Compound  Space group  Case  Method  Result  experiment
MgZnO2  P3m1  biaxial ε_∥ = -3%, (0001) plane  PBE+D2  calculated E_g^dir 1.870 eV  MgZnO2 (alloy, P63mc): band gap = 4.5 eV (film)
zinc-blende gallium arsenide  F-43m  -  LDA  VRH shear modulus G 45.90 GPa; Hill-averaged Young's modulus 113.9 GPa; c11 116.2 GPa; c12 51.96 GPa; c44 58.35 GPa  shear modulus = 46.6 GPa, Young's modulus = 116 GPa, C11 = 118.1 GPa, C12 = 53.2 GPa (zincblende, single crystal, pure), C44 = 59.5 GPa (298 K)
Pt  Fm-3m  -  GFN1-xTB (tight binding)  cell volume per atom 17.3 Å³/atom  volume = 15.09 Å³/atom (diffraction)
In2PN  P4/mmm  -  PBE  density 6.547 g/cc; avg. NN distance r_NN 2.592 Å; unit-cell parameter a 3.665 Å; lattice constant c 5.184 Å; avg. NN distance at the In site (6 neighbors) 2.592 Å  -
In5Au2Sb7  R3m  lattice parameters set to In5Ga2Sb7 values  PBEsol  avg. NN distance r_NN 2.762 Å; avg. NN distance at the Au site (4 neighbors) 2.680 Å  -
LaMnO3  Pm-3m  at 12 GPa  PBE  magnetization M 0.68 μB per atom  -
ScTaO4 (scandium tantalate)  Pc  P = 12 GPa  PBE0  calculated bandgap energy 5.81 eV  -
InTe  Fm-3m  -  PBEsol+SOC  density of electronic states g(E) within roughly 0.2 eV on either side of the Fermi level 0.506 states/eV per atom; ⟨v_F⟩ 9.183 10⁵ m/s  -